First-principles data

Crystal; Space group; System; experimental value; Functional; Remark; Result
Cu3SbSe4; R3m; at 4.5 GPa; -; DFT (PBE); -; average DOS within approximately ±0.2 eV of the Fermi level 0.542 states/eV per atom
B₂NP; P-3m1; -; -; rVV10; -; "lattice parameter a 2.637 angstrom; unit cell dimension c 14.57 angstrom; calculated density 2.520 g/cm3; average nearest-neighbor distance ⟨d_NN⟩ 1.665 angstrom; smallest first-neighbour distance of nitrogen 1.523 angstrom; longest N–neighbour distance in the first coordination sphere 1.523 angstrom"
Fe₅Co₂; Fmmm; (001) biaxial strain, ε_∥ = +2.4%, ε_⊥ = 0; -; EAM (force field); -; "energy difference ΔE with respect to the unstrained lattice 16.50 meV/atom; direction-averaged in-plane stress σ_ip (positive for tension) 9.013 GPa"
CoTe2; Pa-3; -; -; DFT (PBE); -; average DOS within approximately ±0.4 eV of the Fermi level 0.728 states/eV per atom
Er10NiAl3; P63/mmc; -; -; DFT (PBE); -; mean atomic volume 26 A^3/atom
Ta₃W₃C₅; Cm; -; -; MACE-MPA-0 (machine-learned potential); -; "Hill-averaged shear modulus G_H 136.1 GPa; Young's modulus (Voigt–Reuss–Hill average) 350.7 GPa; isotropic Poisson ratio (VRH) 0.288; longitudinal wave velocity of the polycrystalline aggregate 5.524 km s⁻¹; polycrystalline shear wave velocity 3.013 km s⁻¹; Debye temperature (elastic) 441.7 K"
YCd₄PO₄; P4/mmm; +1.6% (001) biaxial strain; -; rev-vdW-DF2; doubtful: it includes the strain energy of another functional's geometry; energy difference ΔE with respect to the unstrained lattice 8.574 meV/atom
GeNbO₃; Amm2; -; -; DFT (PBE); -; computed E_gap 0.0 eV
GaAs; F-43m; lattice parameters set to GaP values; unstrained GaAs (F-43m): highest zone-centre phonon = 269 cm⁻¹ (far-infrared ellipsometry); DFT (PBE); without LO-TO splitting; ω_max(Γ) 295 1/cm
CsK; Pm-3m; -2% biaxial strain in the (001) plane; -; PET-OMat-S (machine-learned potential); without LO-TO splitting; ω_max(Γ) 51 1/cm
Ga₂B₂N₃As; P-6m2; -; -; HSE06@PBE; -; computed min. direct gap 1.008 eV
WMo3S3Te5; Cm; -; -; r2SCAN+rVV10; -; hole eff. mass (directional harmonic avg.) 1.906 mₑ
Cd₅Hg₃Te₈; Cm; -; -; DFT (PBE); -; heat of formation -0.3 eV atom⁻¹
GeSi2N4; I-42d; -; -; DFT-LDA; -; mean atomic volume 10 A^3/atom
Mg₃Zn₂CdS₃Se₃; P31m; uniaxial strain ε = +2.4% along [0001]; -; DFT (PBEsol); -; "lowest ω_opt(Γ) (< 0 if imaginary) 62.32 1/cm; ε_∞ (isotropic average) 5.595; direction-averaged n(0) 2.365"
Nb5Al2C3; R-3m; -; -; DFT (PBEsol); -; mean atomic volume 14 A^3/atom
Zr3N2; R-3c; -; -; r2SCAN+rVV10; -; average DOS within approximately ±0.2 eV of the Fermi level 0.390 states/eV per atom
Ag₂Cd; Immm; -1.2% (001) biaxial strain; -; DFT (PBE); -; "lattice parameter a 3.011 angstrom; b-axis length 4.092 angstrom; unit cell dimension c 9.095 angstrom; calculated density 9.725 g/cm3; average nearest-neighbor distance ⟨d_NN⟩ 2.951 angstrom; smallest first-neighbour distance of cadmium 2.965 angstrom"
FeNiTi₂O₆; R3; -; -; DFT (PBE); -; "lattice parameter a 5.091 angstrom; unit cell dimension c 13.90 angstrom; calculated density 4.890 g/cm3; average nearest-neighbor distance ⟨d_NN⟩ 1.929 angstrom; smallest first-neighbour distance of nickel 2.064 angstrom; longest Ni–neighbour distance in the first coordination sphere 2.125 angstrom"
TaSbO5; I4mm; -; -; DFT (PBE); -; mean atomic volume 19 A^3/atom
Ge₂Si₃; Cm; at 2 GPa; -; DFT (PBE); -; "longest Si–neighbour distance in the first coordination sphere 2.421 angstrom; volume change -2.408 %"
W₄Ta₃; I4mm; -; -; DFT (PBEsol); -; mean atomic volume 17 A^3/atom
Ca2V2O5; Pbam; +1.2% uniaxial strain along [100]; -; DFT (PBE); not the ground state; net magnetic moment μ 0.4 μB per atom
Ge2In2O5; P-3m1; -; -; r2SCAN+rVV10; -; "calculated density 6.323 g/cm3; average nearest-neighbor distance ⟨d_NN⟩ 2.235 angstrom; lattice parameter a 3.330 angstrom; unit cell dimension c 12.44 angstrom; mean distance d_avg of the 3 nearest atoms from the In site 2.070 angstrom"
Ba₃ZrSn₂O₉; P4/mmm; -; -; DFT (PBE); -; static k value 32
SnSi₄C₅; P3m1; -; -; GFN1-xTB (tight binding); -; "hole eff. mass (directional harmonic avg.) 1.086 mₑ; Hill-averaged shear modulus G_H 121.4 GPa; Young's modulus (Voigt–Reuss–Hill average) 302.7 GPa; elastic modulus C11 398.7 GPa; elastic modulus C12 123.0 GPa"
WMo3S6Se2; Cm; +1.5% biaxial strain in the (100) plane; -; r2SCAN+D3(BJ); -; mean atomic volume 19 A^3/atom
cubic Laves phase HfCo₂; -; moments aligned ferromagnetically; -; DFT (PBE); -; "average DOS within approximately ±0.2 eV of the Fermi level 1.308 states/eV per atom; largest single-site spin moment (m_max) 0.635 μB"
Li2MnF6; P-31m; -; -; DFT (PBEsol); -; "largest single-site spin moment (m_max) 2.370 μB; total-energy difference E − E_P-3m1 -8.71 meV/atom"
As₂Te₃; -; 2D sheet, strained -0.8% along both in-plane axes; -; LDA+SOC; -; VBM depth below vacuum 4.8 eV
CaFeSi2O6; C2/c; -1% biaxial strain in the (100) plane; -; DFT (PBEsol); -; "largest single-site spin moment (m_max) 3.390 μB; energy difference ΔE with respect to the unstrained lattice 1.344 meV/atom; direction-averaged in-plane stress σ_ip (positive for tension) -1.941 GPa"
NiSnCl₆; R3; -; -; DFT-LDA; -; computed E_gap 1.1 eV